Calculated properties

Na15Ge4 (I-43d), (110) surface
functional: r²SCAN
remark: on the first side of (110), N next to Na, H to Ge and Na
barrier to splitting adsorbed NH3 in r2SCAN: 0.78 eV
barrier to splitting gaseous NH3 in r2SCAN: 0.17 eV
transition-state energy for splitting NH3 in r2SCAN: 0.172 eV

rubidium strontium bismuth oxide (RbSr$_{2}$BiO$_{5}$) (Immm)
functional: r²SCAN
formation energy: -2.11 eV per atom

Ba2YInTe5 (Cmc21)
functional: r²SCAN+rVV10
density: 5.68 g/cm³
energy above competing phases: -10 meV/atom
cohesive energy: 4.23 eV/atom

Ag2CdSiTeS3 (Cm), In on Si's site
functional: the study of a defect (r²SCAN, against HSE06's band edges)
defect's formation energy in mid-gap, under the growth that favours it: 0.16 eV

Heusler Rh2CuSn (Fm-3m)
functional: r²SCAN
volume: 14.6 Å³ per atom
experiment: volume 14.51 Å³/atom (diffraction)

lanthanum chromium oxide (La$_{2}$CrO$_{6}$) (C2/c)
functional: HSE
calculated band gap: 3.29 eV
experiment: band gap 2.39 eV (powder, diffuse reflectance absorption edge)

orthorhombic LiAlSe2 (Pna2_1)
functional: r²SCAN+rVV10
density-of-states mass of the electrons: 0.35 mₑ
density-of-states mass of the holes: 1.58 mₑ
electrons' least distance to the next band, among the states near their edge: 0.45 eV
electron mass in the lightest direction: 0.29 mₑ
electron mass in the heaviest direction: 0.43 mₑ
distance from the electrons' edge to the other spin's: 0.00 eV

yttrium tin sulfide (Y$_{4}$SnS$_{2}$) (Cmcm)
functional: r²SCAN
density: 5.10 g/cm³
energy above competing phases: 25 meV/atom
cohesive energy: 5.27 eV/atom
states at Fermi level: 0.71 per eV per atom